crystal; symmetry; system; measured; functional; remark; average volume per atom [A^3/atom]
CoIrScGe; F-43m; under 5 GPa; -; PBEsol; -; 13.6
Hf3Ta3Ti2; Immm; -; -; SG4; -; 18.8
KSmS2; R-3m; -; volume = 26.78 Å³/atom (293 K, diffraction); MACE-MPA-0 (machine-learned potential); -; 27.5
RuTi2Si2; P4/mbm; -; -; PET-OMAD-S (machine-learned potential); -; 14.2
Pb3S2Te; P-3m1; -; -; PBEsol; -; 27.9
SnAuSb; P213; (001)-plane biaxial strain: +2%; -; PBEsol; -; 24.9
BST 50/50; P4/mmm; -; -; r2SCAN+rVV10; -; 12.3
GeSn6C; R3m; -; -; r2SCAN; -; 29.7
NbK3Se2Te2; Fmm2; -; -; PET-OMat-S (machine-learned potential); -; 37.8
IAtCl2; P-1; -; -; HSE06+D3; -; 39.0
uranium trialuminide; Pm-3m; -; volume = 19.23 Å³/atom (diffraction); HSE06; not the ground state; 19.9
Zn3Cu2Ni3; Immm; -; -; PBEsol; -; 11.5
Rh3IrMo8Nb4; Cm; (001)-plane biaxial strain: -1.5%; -; SevenNet-0 (machine-learned potential); -; 15.9
InSb3STe5; Cm; -; -; optB88-vdW; -; 32.9
FeNaP; P4/nmm; under 4.5 GPa; -; r2SCAN-L; -; 14.7
PdHf; P4/nmm; (110)-plane biaxial strain: -3%; -; HSE06; -; 17.6